{"formula": "monoclinic Cs7Ga9S16", "sg": "No. 3", "xc": "r2SCAN+rVV10", "bulk modulus B [GPa]": 18}
{"formula": "(001) tetragonal WSi surface", "sg": "No. 129", "xc": "RPBE", "remark": "on (001), C next to Si and W, O to Si", "DFT-RPBE CO dissociation barrier relative to the adsorbed molecule [eV]": 0.62, "RPBE transition-state energy for CO dissociation [eV]": 0.16, "RPBE energy of CO fragments coadsorbed on neighboring sites [eV]": -1.67}
{"formula": "hexagonal PbZnO2", "sg": "No. 186", "xc": "hybrid DFT (HSE06)", "computed minimum direct band gap [eV]": 3.83}
{"formula": "cubic Ca3Sc2Ti3O12", "sg": "No. 230", "xc": "DFT (r2SCAN)", "bulk modulus B [GPa]": 121}
{"formula": "trigonal InSnAsO6", "sg": "No. 163", "xc": "DD-r2SCANH with spin-orbit coupling", "DD-r²SCANH direct–fundamental gap difference Eg,dir − Eg [eV]": 0.13}
{"formula": "tetragonal NdZnPO", "sg": "No. 129", "xc": "DFT (r2SCAN)", "remark": "4f moments left out", "net magnetic moment μ [μB per atom]": 0.00, "experimental value": "NdZnPO (trigonal rhombohedral bilayer triangular lattice, R-3m): saturation moment per atom = 0.42 μB (single crystal, in a saturating field, magnetization)"}
{"formula": "(100) cubic Sr2P7I surface", "sg": "No. 198", "xc": "DFT (r2SCAN)", "specific surface energy [J m-2]": 0.31}
{"formula": "orthorhombic Y5Ga4", "sg": "No. 62", "xc": "DFT (r2SCAN)", "net magnetic moment μ [μB per atom]": 0.00}
{"formula": "orthorhombic GaOF", "sg": "No. 59", "xc": "hybrid DFT (HSE06)", "computed band gap [eV]": 5.01}
{"formula": "BaLa8", "sg": "I4/mmm", "xc": "r2SCAN+rVV10", "ΔHf [eV per atom]": 0.06}
{"formula": "(010) orthorhombic Rb2LiGaAs2 surface", "sg": "No. 72", "xc": "HSE06, as a correction to r2SCAN+rVV10", "HSE06 ionization potential [eV]": 1.79, "depth of the HSE06 conduction band edge below the vacuum level at the most stable surface [eV]": -0.09}
{"formula": "tetragonal NiIn3", "sg": "No. 129", "xc": "DFT (r2SCAN)", "mass density [g cm⁻³]": 7.75, "energy above the lowest-energy combination of other phases [meV/atom]": 22, "cohesive energy [eV per atom]": 3.09, "density of states at the Fermi energy [per eV per atom]": 0.46}
{"formula": "(111) cubic HfO2 surface", "xc": "DFT (r2SCAN)", "specific surface energy [J m-2]": 1.10}
{"formula": "orthorhombic Zr3As2", "sg": "No. 62", "xc": "DFT (r2SCAN)", "mass density [g cm⁻³]": 6.96, "energy above the lowest-energy combination of other phases [meV/atom]": -20, "cohesive energy [eV per atom]": 5.76, "density of states at the Fermi energy [per eV per atom]": 0.52}
{"formula": "monoclinic Zn3Ta2O8", "sg": "No. 15", "xc": "hybrid DFT (HSE06)", "net magnetic moment μ [μB per atom]": 0.00}
{"formula": "(010) orthorhombic La2Ni3 surface", "sg": "No. 64", "case": "NSP calculation", "xc": "DFT (r2SCAN)", "specific surface energy [J m-2]": 0.80}
{"formula": "orthorhombic Al5O3N3", "sg": "No. 25", "xc": "DFT (r2SCAN)", "computed band gap [eV]": 4.16}
{"formula": "cubic Fe7Ni8Ge8", "sg": "No. 216", "xc": "DFT (r2SCAN)", "ΔHf [eV per atom]": -0.06}
{"formula": "tetragonal V3Tc2", "sg": "No. 139", "xc": "DFT (r2SCAN)", "mean formation energy of a set of vacancies [eV]": 3.41}
{"formula": "monoclinic Na2Mg5Al18O32F2", "sg": "No. 12", "xc": "DFT (r2SCAN)", "mass density [g cm⁻³]": 3.52, "energy above the lowest-energy combination of other phases [meV/atom]": 35, "cohesive energy [eV per atom]": 6.06}
{"formula": "triclinic NaAg7MnGa7O8S8", "sg": "No. 1", "xc": "hybrid DFT (HSE06)", "computed minimum direct band gap [eV]": 1.23}
{"formula": "monoclinic NbO(AsO4)", "sg": "No. 14", "xc": "DFT (r2SCAN)", "shear modulus of elasticity [GPa]": 37, "Young's modulus [GPa]": 88}
{"formula": "Sr3Cu2Mo4O16", "sg": "P1", "xc": "r2SCAN+U", "mass density [g cm⁻³]": 4.79, "energy above the lowest-energy combination of other phases [meV/atom]": 62}
{"formula": "(001) tetragonal Hf5Pd25Te8 surface", "sg": "No. 87", "xc": "RPBE", "adsorption energy of atomic hydrogen at the GGA-RPBE level [eV]": -0.14}